1. In6Se5S, sheet: PBE0@PBE calculated lowest direct bandgap 3.212 eV
2. Ge3Si3N8 (R-3m, no. 166): HSE06@PBE calculated lowest direct bandgap 4.101 eV
3. Ca3ZnO4 (Pmm2): PBEsol calculated lowest direct bandgap 2.148 eV
4. GeBi3SbTe7 (P3m1, no. 156): PBE0@PBE calculated lowest direct bandgap 1.066 eV
5. WSSe (R3m, no. 160): HSE06@PBE calculated lowest direct bandgap 2.365 eV [experiment: WSSe (alloy, P63/mmc): optical gap = 1.77 eV (1 layer, micro-photoluminescence peak)]
6. InS, sheet, on the lattice of InSe: HSE06 calculated lowest direct bandgap 2.264 eV
7. InGa4Sb5 (I-4, no. 82): PBEsol0 calculated lowest direct bandgap 1.266 eV
8. Ge5SiN8 (Pm, no. 6): PBEsol calculated lowest direct bandgap 2.203 eV
9. Ga6Se5S (Cm, no. 8): HSE06@PBE calculated lowest direct bandgap 1.826 eV
10. matlockite-type CaFCl, under biaxial strain of +2.4% in the (100) plane: revPBE calculated lowest direct bandgap 5.756 eV
11. KZnP (P63/mmc), -1% biaxial strain in the (0001) plane: GW (G₀W₀@PBEsol) calculated lowest direct bandgap 1.450 eV
12. Ge5HfN8 (I-4, no. 82): HSE06@PBE calculated lowest direct bandgap 2.763 eV